Pd<sub>2</sub>Ni<sub>5</sub> (#72) | DFT-r2SCAN | average volume per atom 12.2 Å³/atom
GaCo<sub>4</sub>Ge<sub>3</sub> (#146) | OFR2 | average volume per atom 11.9 Å³/atom
IrMg<sub>3</sub>La (#62) | r²SCAN+rVV10 | average volume per atom 23.3 Å³/atom
Cu<sub>2</sub>SiTe<sub>2</sub>Se (#44) | r²SCAN+rVV10 | average volume per atom 23.8 Å³/atom
EuSbO<sub>4</sub> (#14) | r²SCAN+rVV10 | average volume per atom 12.8 Å³/atom
Ag2CdSiS4 (Pmn21) | DFT-r2SCAN | average volume per atom 22.2 Å³/atom
In<sub>31</sub>BiSe<sub>32</sub>S<sub>16</sub> (#8) | HSEsol | average volume per atom 32.9 Å³/atom
Ga<sub>4</sub>Cu<sub>4</sub>La<sub>3</sub> (#71) | DFT-r2SCAN | average volume per atom 20.7 Å³/atom
In<sub>9</sub>Cu<sub>7</sub>S<sub>16</sub> (#82), without spin polarization | r²SCANh | average volume per atom 22.1 Å³/atom
α-Al<sub>4</sub>SiC<sub>4</sub> | DFT-r2SCAN | average volume per atom 11.2 Å³/atom [observed: volume = 11.20 Å³/atom (298 K, diffraction)]
Zr<sub>48</sub>BO<sub>23</sub> (#162), without spin polarization | DFT-r2SCAN | average volume per atom 16.0 Å³/atom
ordered inverse spinel TiMn<sub>2</sub>O<sub>4</sub> | r²SCAN+U | average volume per atom 11.7 Å³/atom [observed: volume = 11.64 Å³/atom (diffraction)]
Bi<sub>2</sub>Sb<sub>2</sub>Te<sub>3</sub>Se<sub>3</sub> (#160) | HSE06+D3 | average volume per atom 28.7 Å³/atom
In7IrSe20 (P1) | r²SCAN+rVV10 | average volume per atom 27.8 Å³/atom
Na<sub>2</sub>MnS<sub>2</sub>O<sub>8</sub> (#15) | r²SCAN+U | average volume per atom 12.2 Å³/atom
HfSc<sub>26</sub>N<sub>27</sub> (#225), without spin polarization | DFT-r2SCAN | average volume per atom 11.4 Å³/atom
Er4GeTe3 (Pm-3m) | r²SCAN+rVV10 | average volume per atom 26.9 Å³/atom
CaNbO3 (Pnma) | r²SCAN+rVV10 | average volume per atom 12.1 Å³/atom
Ga<sub>2</sub>Fe<sub>3</sub> (#166) | DFT-r2SCAN | average volume per atom 13.7 Å³/atom
Pd<sub>7</sub>Sr<sub>3</sub>B<sub>2</sub> (#166) | DFT-r2SCAN | average volume per atom 17.6 Å³/atom
Ti<sub>3</sub>ScN<sub>4</sub> (#65) | DFT (LDA) | average volume per atom 9.4 Å³/atom
Rh<sub>5</sub>V<sub>2</sub>Si (#55) | DFT-r2SCAN | average volume per atom 13.3 Å³/atom
Ac<sub>4</sub>GeSe<sub>3</sub> (#139) | r²SCAN+rVV10 | average volume per atom 32.1 Å³/atom
SiTe3 (Pnma) | DFT-r2SCAN | average volume per atom 35.5 Å³/atom